Calculated properties

Compound & Symmetry & Case & Functional & Result & measured \\
\hline
orthorhombic sodium nickel sulfide Na2Ni3S4 & Fmmm & - & r²SCAN & density 3.58 g/cm³; energy above competing phases 9 meV/atom; cohesive energy 3.85 eV/atom & - \\
orthorhombic barium nitride BaN2 & Pnma & - & r²SCAN+D3 & net magnetic moment 0.00 μB/atom & - \\
orthorhombic Bi1 Cl1 S1 & Pnma & - & optB86b-vdW & density 5.59 g/cm³; energy above competing phases 28 meV/atom & density 6.04 g/cm³ (298 K, X-ray) \\
LaAuPb2 & P4/nmm & - & PBE & volume 28.5 Å³/atom & - \\
trigonal As1 O3 Tl1 & P-31m & - & HSE06 & volume 21.2 Å³/atom & - \\
tetragonal Ru-Os-Ir-Be compound RuOsIrBe & P4mm & compare: mixture & BEEF-vdW against the same mixture & energy in BEEF-vdW above the mixture of its competing phases 95 meV per atom & - \\
rhombohedral Ca1 Cd1 Ge2 O6 & R3 & carriers: electrons & a model fitted to full electron-phonon transport (PBEsol, on bands fitted to HSE06's) & best power factor with electrons, as a mean over directions, by a model fitted to full matrix elements 3.9 μW/(cm K²) & - \\
tetragonal calcium zinc titanium oxide CaZnTi2O6 & P4_2mc & - & r²SCAN & net magnetic moment 0.00 μB/atom & - \\
cubic rubidium thallium silver fluoride Rb2TlAgF6 & Fm-3m & - & HSE06 & net magnetic moment 0.00 μB/atom & - \\
rhombohedral Mg-Pt-Sn compound MgPtSn & R-3m & wavelength: 633, thickness: 10 & r²SCAN & yellowness b* 16; chroma C* 18; share of sunlight that a flat surface absorbs 31 %; transmittance of daylight through a film 10 nm thick 44 %; width of the hyperbolic range of photon energy 0.00 eV; contrast of the reflectance between polarisations at 633 nm 12 points & - \\
monoclinic rubidium copper zirconium sulfide Rb2Cu2ZrS4 & C2/m & - & HSE06 & volume 22.2 Å³/atom & - \\
beta-WB & - & - & r²SCAN & density 15.62 g/cm³; energy above competing phases 15 meV/atom; cohesive energy 7.44 eV/atom; states at Fermi level 0.38 per eV per atom & density 16 g/cm³ (β); WB (tetragonal, I41/amd): cohesive energy 7.73 eV per atom (atomization energy from thermochemical data at 298 K) \\
sulvanite-type Cu3VTe4 & - & temperature: 300, bands: hse06, carriers: electrons, doping: 19 & phonons at Γ and the response to a field (r²SCAN) & static permittivity, as AMSET was given it 10.9; polar phonon's effective energy 13 meV & - \\
rhombohedral Cs2 Ge1 I6 Pb1 & R-3 & - & HSE06 & calculated least direct gap 1.49 eV & - \\
Pb2SeI2 & R-3m & - & r²SCAN+rVV10 & net magnetic moment 0.00 μB/atom & - \\
orthorhombic Sc-Pd-Au compound ScPd3Au & Cmmm & - & r²SCAN & resistivity at 300 K of a square wire 8 nm wide in r2SCAN 23.9 μΩ cm & - \\
cubic titanium platinum silicide TiPtSi & F-43m & - & r²SCAN & volume 16.8 Å³/atom & - \\
tetragonal Br1 La1 O1 & P4/nmm & - & r²SCAN & electronic permittivity 4.37 & - \\
cubic scandium iridium antimonide ScIrSb & F-43m & - & r²SCAN & phonon-limited resistivity at 300 K 28.8 μΩ cm & - \\
hexagonal thorium silicide ThSi2 & P6/mmm & - & r²SCAN with the coupling to phonons & Sommerfeld coefficient γ in r2SCAN 4.11 mJ/(mol K²) & - \\
hexagonal Y-Cd compound YCd2 & P6/mmm & - & PBEsol & resistivity at 300 K of a square wire 8 nm wide 25.7 μΩ cm & - \\
BaCaTl & I4mm & - & PBEsol & volume 37.6 Å³/atom & - \\
monoclinic iron phosphide FeP4 & P2_1/c & - & HSE06 & calculated least direct gap 1.83 eV & FeP4 (monoclinic, P21/c): band gap 0.32 eV (300 K, thermal gap, twice the resistivity activation energy, resistivity vs temperature) \\
HgCd(SCN)4 & I-4 & start: r²SCAN & G0W0@r²SCAN & least direct gap by G0W0 from r2SCAN 4.67 eV; excess of the least direct gap over the band gap by G0W0 from r2SCAN 0.16 eV & band gap 3.27 eV \\
As2O5 & P212121 & gap: G0W0, wavelength: 230, thickness: 500 & G0W0@r²SCAN & calculated band gap by G0W0 to which the spectrum is moved 4.69 eV; calculated band gap by G0W0 4.69 eV & - \\
CsLi4BrCl4 & Amm2 & - & r²SCAN & hydrostatic piezoelectric coefficient 3.3 pC/N; least principal strain coefficient in a field along the polar axis -10.2 pC/N; largest piezoelectric shear coefficient 26.3 pC/N; largest coupling of a shear thickness vibration 10.4 % & - \\
hexagonal indium gallium oxide In2Ga4O9 & P6_3/mcm & - & an optimally tuned hybrid (PBE-based) & tuned share of exact exchange at short range 27.2 %; spread of the Wannier function that it's tuned on 0.99 Å² & - \\
orthorhombic Cl2 H1 Li1 & Pnnm & - & r²SCAN & density 1.98 g/cm³; energy above competing phases 18 meV/atom; cohesive energy 2.94 eV/atom & - \\
hexagonal Ba2 Mn2 O1 Sb2 & P6_3/mmc & - & r²SCAN+rVV10 & volume 27.1 Å³/atom & volume 27.50 Å³/atom (diffraction) \\
hexagonal As2 Ca4 Ga2 S3 & P6_3/mmc & - & r²SCAN & density 3.58 g/cm³; energy above competing phases 1 meV/atom; cohesive energy 4.30 eV/atom & - \\
CsReO4 & Pnma & - & r²SCAN & volume 20.6 Å³/atom & - \\
tetragonal lanthanum ytterbium sulfide La2YbS4 & I-42d & temperature: 300 & r²SCAN & share of the heat-carrying phonons' scattering that is by four-phonon collisions at 300 K by the Boltzmann equation in r2SCAN 12 %; free path beyond which half of the heat is carried at 300 K by the Boltzmann equation in r2SCAN 22.3 nm & - \\